Calculated properties

PBEsol gives a bismuth-on-tin substitution (BiSn) in SnGeO4 (Pmn2_1, No. 31) (1 out of 4) (remark: doubtful) a total magnetization of the cell of 0.120 μ_B and a max. atomic spin moment m_s of 0.023 μ_B.
PBE predicts that a rutile RuO2(100) slab (4.5-Å-thick slab) has a specific surface energy of 1.41 J/m2.
When EuAl4 (I4/mmm) is measured, a = 4.401, c = 11.164 Å (single crystal, single-crystal X-ray diffraction) and the density is 3.997 g/cm³ (X-ray density). PBE gives intermetallic EuAl4 (I4/mmm, No. 139) a unit-cell edge length a of 4.334 angstrom, a c of 11.22 angstrom, a crystal density of 4.096 g/cm3, a mean distance to the closest neighbouring atom of 2.743 angstrom and a minimum interatomic distance of 2.544 angstrom.
PBE gives an intermetallic NbMo5(010) slab (Cmmm, No. 65) (4.5-Å-thick slab) (remark: doubtful: it includes the strain energy of another functional's geometry) a specific surface energy of 2.63 J/m2.